CaPtGa (P-6m2) was studied in HISS, where its computed band gap Eg equals 0.00 eV. Within AM05, ZrCo₂Ni₄ (I4/mmm, #139) is found to have an electronic DOS in a window of about ±0.2 eV centered on the Fermi energy of 1.147 states/eV per atom, a spin polarisation near the Fermi level of -39.90 % and a largest atomic spin magnetic moment of 1.354 μB. A neutral Sn vacancy (VSn) (4-fold site) in Sn₂Ge₃SiN₈ (R3m, #160) (28-atom cell, from the pure elements) was studied in HSE (remark: doubtful: it includes the strain energy of another functional's geometry), where its formation enthalpy equals 8.36 eV. Within r²SCAN, BiGaO₃ (Pmc2₁, #26) is found to have an orientationally averaged effective hole mass (harmonic average) of 1.080 m_e. Within HSE, InGaAlAs₃ (P3m1, #156) is found to have an atomic volume of 24.7 Å3/atom. Within r²SCAN, Mg₂GeSiO₆ (Cc, #9) is found to have a lattice parameter a of 9.504 angstrom, a cell length b of 8.885 angstrom, a lattice constant c of 5.075 angstrom, a ρ_calc of 3.887 g/cm3, a ⟨dNN⟩ of 1.745 angstrom and an interaxial angle β in the conventional cell of 102.0 deg. Pd₇GaAs₂(1 0 0) surface (I4/mmm, #139) (5.9 Å film) was studied in GGA-PBEsol, where its electronic DOS in a window of about ±0.2 eV centered on the Fermi energy equals 0.416 states/eV per atom. Within GGA-PBEsol, a (110) film of TiNiCuAl (about 8 Å thick, with Pt for the outermost Al) is found to have a work function φ of 4.78 eV. Within r²SCAN, F substituting for O (next to 2 Ge and 1 Pd) in a sheet of Pd2GeO6 (1 in 30) is found to have a net spin magnetic moment per cell of 1 μB and a largest atomic spin magnetic moment of 0.540 μB. Within HSE12s, the (10-11) surface of Ni2AuIn4 (R-3m) (7.2 Å film) is found to have an electronic DOS in a window of about ±0.2 eV centered on the Fermi energy of 0.409 states/eV per atom. rhenium(III) iodide (P2₁/m, #11) was studied in r²SCAN+rVV10, where its lattice parameter a equals 8.829 angstrom, its cell length b equals 11.37 angstrom, its lattice constant c equals 9.309 angstrom and its interaxial angle β in the conventional cell equals 109.7 deg. In the lab, ReI3 (P21/m) shows a = 9.234, b = 11.309, c = 8.799 Å (single crystal, single-crystal X-ray diffraction, on the paper's own axes). Mg₄In₅Ga(1 1 0) surface (P4/mmm, #123) (9.1 Å film) was studied in HSE, where its work function φ equals 4.01 eV. Within MACE-MPA-0 (machine-learned potential), Sc₈Te₇Se₅ (P1, #1) is found to have a bulk modulus K of 34 GPa. RuCo5Al6 (Cmmm) was studied in r²SCAN, where its lattice parameter a equals 4.034 angstrom, its cell length b equals 12.11 angstrom, its lattice constant c equals 5.713 angstrom, its ρ_calc equals 6.635 g/cm3, its ⟨dNN⟩ equals 2.447 angstrom and its shortest interatomic distance equals 2.438 angstrom. Within HSE, Hf replacing Zr (HfZr) (6-fold site) in ZrWC₂ (P3, #143) (1 in 9) is found to have an electronic DOS in a window of about ±0.4 eV centered on the Fermi energy of 0.298 states/eV per atom. Within r²SCAN, AgZn5 (P-62m) is found to have a lattice parameter a of 4.824 angstrom and a lattice constant c of 4.320 angstrom. Within r²SCAN, a neutral Sb-on-As antisite (next to 4 Al) in GaAl3As2Sb2 (R3m) (32-atom cell) is found to have a mean radial displacement of the defect's first coordination shell (positive outward) of 0.126 angstrom and a maximum host-atom displacement Δr_max of 0.168 angstrom. Within BEEF-vdW, Ge replacing Al (GeAl) (5-fold site) in Y₃Ag₃Al₈ (C2/m, #12) (1 in 16) is found to have an electronic DOS in a window of about ±0.4 eV centered on the Fermi energy of 0.388 states/eV per atom. A sheet of HfSn₂S₂Se₄ was studied in vdW-DF3-opt1, where its EA equals 5.77 eV. Within HSE, the (110) surface of CaTi2WO8 (C2/m) (14.1 Å film) is found to have a computed lowest direct bandgap of 3.775 eV. Au₂GaSn₂ (Cmc2₁, #36) was studied in r²SCAN, where its lattice parameter a equals 4.285 angstrom, its cell length b equals 13.06 angstrom and its lattice constant c equals 8.601 angstrom. A sheet of Hf₃SnSe₈ (P2/m, #10) (2 layers) was studied in HISS, where its computed lowest direct bandgap equals 1.273 eV. Within HSE12, Au replacing Zn (AuZn) (site 1 of 4) in Cd₃HgZn₄S₈ (Pm, #6) (1 in 8) (remark: doubtful) is found to have a computed width of the largest electronic gap close to EF of 1.262 eV, a net spin magnetic moment per cell of 1 μB and a largest atomic spin magnetic moment of 0.249 μB. The (0001) surface of Mg3Hf3Zr (P63/m) (9.9 Å film) was studied in r²SCAN+SOC, where its work function φ equals 4.09 eV. Within GGA-PBEsol, TiCr₂ (Fd3̄m, #227) is found to have an electronic DOS in a window of about ±0.4 eV centered on the Fermi energy of 0.660 states/eV per atom. Within EAM (force field), Co2AgNi6Cu6 (Fmm2) is found to have an atomic volume of 11.8 Å3/atom. Within r²SCAN, Ni replacing Rh (NiRh) in Sr₂Rh₂Ga₃ (C2/m, #12) (1 in 8) is found to have a ΔE_sub of 0.84 eV. A neutral Ge vacancy (VGe) (site 2 of 4) in Ge₄Si₁₁C (Cm, #8) (32-atom cell) was studied in r²SCAN+SOC, where its electronic DOS in a window of about ±0.4 eV centered on the Fermi energy equals 0.151 states/eV per atom. Within GGA-PBEsol, Li3AsSSe3 (Cm) is found to have an atomic volume of 22.4 Å3/atom. CsMnBiCl₆ (P312, #149) was studied in GGA-PBEsol, where its lattice parameter a equals 6.828 angstrom and its lattice constant c equals 7.578 angstrom. Within HISS, the (110) surface of Li2CaBr4 (C2/m) (4.0 Å film) is found to have an EA of 2.21 eV. Cr replacing Si (CrSi) in akimotoite (magnesium metasilicate) (R3̄, #148) (1 in 8) was studied in mBEEF, where its net spin magnetic moment per cell equals 2.001 μB and its largest atomic spin magnetic moment equals 2.113 μB.